At the GGA-PBEsol level, Lu2S2Te (Immm) shows a ΔHf of -1.79 eV/atom.
At the MACE-MPA-0 (machine-learned potential) level, Zn3Cd (Pm-3m) shows a ΔHf of 0.08 eV/atom.
According to GGA-PBEsol, Ga3Al2BP6 (P3m1) has a ΔHf of -0.33 eV/atom.
According to HSE, TiVW2N4 (Pmm2) (remark: doubtful: it includes the strain energy of another functional's geometry) has a ΔHf of -0.83 eV/atom.
According to r2SCAN+rVV10, Mg6CuAg (I4/mmm) (remark: doubtful: it includes the strain energy of another functional's geometry) has a ΔHf of -0.05 eV/atom.
According to HSE, Ga4N3P (Pm) has a ΔHf of -0.33 eV/atom.
At the MS-B86bl level, NbMn4Mg (F-43m) (remark: doubtful) shows a ΔHf of 0.10 eV/atom.
According to optPBE-vdW, Au2ZnSnTe4 (I-4) has a ΔHf of -0.15 eV/atom.
As measured, Ca2Nb2O7 (P21) has a formation enthalpy of -3346 kJ/mol, or -3.153 eV/atom (298.15 K). At the BLYP level, Ca2Nb2O7 (Cmc21) (remark: doubtful: it includes the strain energy of another functional's geometry) shows a ΔHf of -3.11 eV/atom.
At the BLYP level, NaAgCd4Ga2Se8 (Pm) (remark: doubtful: it includes the strain energy of another functional's geometry) shows a ΔHf of -0.66 eV/atom.
According to WC, Sr2PbS3 (P-3m1) has a ΔHf of -1.66 eV/atom.
According to OFR2, HfIn2Ga (I-4m2) has a ΔHf of -0.16 eV/atom.
At the optB88-vdW level, Cd4SSe2Te (Cm) (remark: doubtful: it includes the strain energy of another functional's geometry) shows a ΔHf of -0.59 eV/atom.
At the r²SCAN level, YSc3S4 (Pm-3m) shows a ΔHf of -2.13 eV/atom.
At the BEEF-vdW level, Zn2SnSiAs3P (P1) shows a ΔHf of -0.19 eV/atom.
According to SevenNet-0 (machine-learned potential), Ag5BiF8 (C2/m) has a ΔHf of -1.35 eV/atom.
At the MACE-MPA-0 (machine-learned potential) level, Zr3TiN4O2 (Cm) shows a ΔHf of -2.05 eV/atom.
According to r²SCAN, HfTiNi2W2 (Imm2) has a ΔHf of -0.06 eV/atom.
At the GGA-PBEsol level, MoZnAl2 (I-4m2) shows a ΔHf of -0.26 eV/atom.
At the GGA-PBEsol level, Ni4Al3Ge (Im-3m) shows a ΔHf of -0.56 eV/atom.
According to GGA-PBEsol, Ag2ScF5 (Immm) has a ΔHf of -2.39 eV/atom.
According to GGA-PBEsol, Na2YBiSe4 (P2/m) has a ΔHf of -1.22 eV/atom.
According to r²SCAN, AuInSn (F-43m) has a ΔHf of -0.19 eV/atom.
According to r²SCAN, Cd3SnS4 (I-42m) has a ΔHf of -0.63 eV/atom.